Simulation summary

## NiV in Pm-3m, on the lattice of MoV
r2SCAN results
remark: without LO-TO splitting
maximum zone-center phonon frequency (no LO-TO splitting): 201 cm⁻¹

## Cs2F6KRh in Fm-3m, cubic
r2SCAN results
unit-cell parameter a: 9.062 angstrom
density: 4.658 g/cm^3
avg. NN distance r_NN: 2.290 angstrom
observed: a = 9.049 Å (elpasolite, powder), density 4.59 g/cm³ (elpasolite, powder)

## ordered Zr0.5Ti0.5B2 in Immm, orthorhombic
PBEsol results
electrical resistivity at 300 K: 5.8 uOhm cm

## indium phosphide, +2% biaxial strain in the (110) plane
CHGNet 0.3.0 (machine-learned potential) results
lowest Γ-point phonon frequency excluding acoustic modes (imaginary reported as negative): 176.1 cm⁻¹

## AlCo2NbNiTi in C2/m, monoclinic
PBEsol results
ΔH_f: -0.35 eV/atom

## chalcopyrite CuInSe2 in I-42d
r2SCAN results
average volume per atom: 24.6 Å³ per atom
observed: volume 24.24 Å³/atom (diffraction)

## ZrNiCuAl in P-3m1
r2SCAN results
electrical resistivity at 300 K: 29.2 uOhm cm

## AsCdGeP in I212121, orthorhombic
SCAN+rVV10 results
ΔH_f: -0.11 eV/atom